Calculated properties

rVV10 predicts that a Nb substitutional on Bi (Nb_Bi) (site 1 of 3) in nevskite (BiSe) (1 out of 18) has a substitution energy of 0.4 eV.

r²SCAN predicts that Mg25Sn2Te27 (space group R3m, rhombohedral) (large pair separation) has a pair interaction energy (negative = attractive) of -0.058 eV.

PBEsol predicts that a Re substitutional on Ta (Re_Ta) in TaB2 (space group P-3m1, trigonal) (1 out of 18) has a DOS near EF (about ±0.4 eV) of 0.339 states/eV per atom.

vdW-DF2 gives the (100) surface plane of CdHg4SSe4 (space group I-4m2, tetragonal) (thickness t = 4.3 Å) an IP of 5.7 eV.

HLE17 gives the (101) surface of CaSnS2 (space group P4/nmm) (7.6 Å film) a conduction band minimum below the vacuum level of 4.4 eV.

r2SCAN+SOC predicts that the (100) surface plane of Hf5TiN5 (space group C2/m, monoclinic) (thickness t = 4.7 Å) (remark: doubtful: it includes the strain energy of another functional's geometry) has a surface energy of 3.1 J m-2.

r2SCAN+D3(BJ) predicts that Sr3SiO5 (space group P4/ncc, tetragonal) has a ΔHf of -3.3 eV atom⁻¹.

HSE06 predicts that an Au substitutional on vanadium (Au_V) in Mg3V2O8 (space group Cmce, orthorhombic) (1 out of 4) (remark: doubtful: the moment doesn't fit the electron count, so bands are partly filled on this k-mesh) has a calculated max. energy gap near EF of 1.876 eV, a calculated HOMO-LUMO gap of 0.000 eV, a total spin moment per cell of 1 μ_B and a max. atomic spin moment ms of 0.301 μ_B. Experimentally, undoped Mg3V2O8 (Cmce) has an optical gap of 3.85 eV (fundamental absorption boundary, optical absorption).

PBEsol gives Ti substituting for Mo (site 1 of 4) in Mo2Ru3Co2 (space group P3m1) (8.33% Ti) a unit-cell edge length a of 2.684 Å, a unit cell dimension c of 29.52 Å, a mean dopant–neighbour distance over the 12 closest atoms of 2.671 Å and a relative change in mean atomic volume of -0.075 %.

PET-OMat-S (machine-learned potential) gives an Au substitutional on Ag (Au_Ag) in Y2AgSn (space group P4/mmm, tetragonal) (1 out of 8) a substitution energy of -0.9 eV.

HSE06 predicts that a (010) film of ScHf5C6 (slab thickness ca. 10 Å, Miller indices {110} in the underlying cubic lattice, Ti substitution at the outermost Hf positions) has a DOS near EF (about ±0.2 eV) of 0.309 states/eV per atom.

HSE06+D3(BJ) predicts that tetragonal LaOBiS2 has a calculated bandgap of 1.3 eV. Experimentally, it has a band gap of 1.0 eV (tetragonal layered, CeOBiS2 type, powder, diffuse reflectance).

LDA predicts that the (110) surface of Sc4RhPd3 (space group P4/mmm) (6.8 Å film) has an electron work function of 3.5 eV.

PBEsol predicts that a neutral missing Ni atom (v_Ni) in Ir3Ni (space group Pmmm, orthorhombic) (Ir-rich case, periodic cell with 32 atoms) has a defect formation energy of 1.8 eV.

PBEsol predicts that a Co substitutional on Si (Co_Si) in modified spinel Zn2SiO4 (1 out of 4) has a substitution energy of 6.5 eV.

BEEF-vdW predicts that a neutral Ar interstitial (Ar_i) in SrPd2In (space group P6_3/mmc, hexagonal) (32-site supercell, all Δμ = 0 relative to the elemental phases) (remark: doubtful: it includes the strain energy of another functional's geometry) has a defect formation energy of 2.7 eV.

LAK gives a neutral missing W atom (v_W) in WSiC2 (space group R3m, rhombohedral) (28 atoms per supercell) a DOS near EF (about ±0.4 eV) of 0.319 states/eV per atom.

v2-sregTM predicts that a (001) film of Ir2Rh (approximately 11 Å thick, with Au on the outermost Rh sites) has a DOS near EF (about ±0.2 eV) of 1.232 states/eV per atom.

r²SCAN gives a Cd substitutional on Ag (Cd_Ag) in SrAgCuSi2 (space group I-4m2, tetragonal) (1 out of 5) a DOS near EF (about ±0.4 eV) of 0.290 states/eV per atom.

TASK gives the (110) surface plane of MgAl2GeO6 (space group C2/c, monoclinic) (thickness t = 12.5 Å) an IP of 6.6 eV.

HISS gives a Ni substitutional on Si (Ni_Si) in Hf3Si2 (space group P4/mbm, tetragonal) (1 out of 12) a DOS near EF (about ±0.4 eV) of 0.506 states/eV per atom.

r²SCAN predicts that the (100) surface plane of UCuC2 (space group P4/nmm, tetragonal) (thickness t = 5.2 Å) has a magnetization M of 0.6 μ_B/atom.

MACE-MPA-0 (machine-learned potential) gives a neutral Se vacancy in Hg4SSe2Te (space group I-42m) (32-atom cell, from the pure elements) a defect formation energy of 1.1 eV.

LDA gives KH (space group Fm-3m) a mean atomic volume of 20 Å³/atom. In experiments on it, the volume is 23.15 Å³/atom (diffraction).